Simulation summary

We ran r²SCAN+U on potassium monoferrite (KFeO2) (space group Pna21, No. 33) and found that its shear modulus is 22 GPa and its elastic modulus (E) is 58 GPa.
When Ba4CoS5 (space group P4/nmm) is calculated with r2SCAN, the volume is 29.2 Å³/atom.
We ran r²SCAN+U+rVV10 on NiCo2SnO6 (space group P-1, No. 2) and found that its enthalpy of formation is -1.35 eV per atom.
When Y2Cu9O12 (space group P42/mmc, No. 131) is calculated with r²SCAN+U, the largest local moment is 0.60 μ_B, the saturation magnetisation μ_0M_s is 0.00 T and the magnetic energy difference ΔE = E_other − E_FM (lowest-energy other order) is -63.8 meV per magnetic atom.
We ran r2SCAN on SrIn2ZrN4 (space group P3m1) and found that its volume is 15.1 Å³/atom.
We ran r2SCAN on Sr2Nb2O5 (space group I4/mmm) and found that its enthalpy of formation is -2.85 eV per atom.
We ran r2SCAN on Zr3N4 (space group Pnma) and found that its enthalpy of formation is -1.77 eV per atom.
When CaPd2O2(SeO4) (space group Pnma, No. 62) is calculated with r2SCAN, the D_calc is 4.92 g cm⁻³, the ΔE vs. competing phases is 226 meV/atom and the cohesive energy (E_coh) is 4.08 eV per atom.
We ran r²SCAN+rVV10 on Bi2GeS5 (space group C2/m) and found that its volume is 24.4 Å³/atom.
When Rh3F4 (space group P1, No. 1) is calculated with r2SCAN (remark: the magnetic order is undecided), the largest local moment is 1.22 μ_B and the magnetic energy difference ΔE = E_other − E_FM (lowest-energy other order) is -3 meV per magnetic atom.
When Mg2Ta9Be36C28 (space group P4/mmm) is calculated with r2SCAN, the volume is 8.1 Å³/atom.
We ran r²SCANh on PbTa4O11 (space group P2/c, No. 13) and found that its enthalpy of formation is -2.91 eV per atom.
We ran r²SCAN+U on lithium manganese(III,IV) oxide (LiMn2O4) (space group P-4m2, No. 115) and found that its computed energy band gap is 0.91 eV. In the lab, LiMn2O4 (Fd-3m) shows a band gap of 1.2 eV.
We ran r²SCAN+rVV10 on YNbPd2Se5 (space group P1, No. 1) and found that its largest local moment is 0.19 μ_B, its saturation magnetisation μ_0M_s is 0.01 T and its absolute value of the spin polarization at E_F is 16 %.
When FeOsO4 (space group P-421m, No. 113) is calculated with r2SCAN, the net spin moment is 0.00 μ_B/atom.
When Zr2Mn3Ga (space group P63/mmc) is calculated with PBEsol, the D_calc is 8.07 g cm⁻³, the ΔE vs. competing phases is 7 meV/atom and the DOS at the Fermi level is 0.73 per eV per atom.